Calculated properties

| crystal | space group | system | functional | remark | result | measured |
|---|---|---|---|---|---|---|
| In3TeSeS | Cm | at 4.5 GPa | DFT (LDA) | doubtful: the gap is so narrow that the bands may be inverted | harmonic mean of the directional hole effective masses 0.239 m_e | - |
| niobium phosphide | No. 109 | -1.6% [110] uniaxial strain | revTPSS | - | calculated electronic band gap 0.00 eV | unstrained NbP (non-centrosymmetric tetragonal, I41md): band gap 0 eV (metallic, no gap) |
| MnFe3Ni3Co | No. 25 | P = 9 GPa | MEAM (force field) | - | V/N 11.0 A^3/atom | - |
| Pb2HfTiS6 | Pmm2 | - | DFT-PBE | - | formation energy -0.96 eV/atom | - |
| Ge3Si | No. 166 | (0001) in-plane biaxial strain of +0.5% | DFT-r2SCAN | - | ΔE vs. the undeformed cell 0.682 meV atom⁻¹; average in-plane normal stress (+ tensile, − compressive) 0.974 GPa | - |
| GeSi2 | P3m1 | -3% uniaxial strain along [0001] | PET-OMat-S (machine-learned potential) | without LO-TO splitting | highest optical phonon frequency at Γ 492 cm⁻¹ | - |
| Si2CGe | No. 8 | - | DFT-PBE | - | near-Fermi-level density of states (DOS, window half-width ≈ 0.4 eV) 0.179 states/eV per atom | - |
| HfOsSi | No. 189 | - | DFT (LDA) | - | near-Fermi-level density of states (DOS, window half-width ≈ 0.2 eV) 0.431 states/eV per atom | - |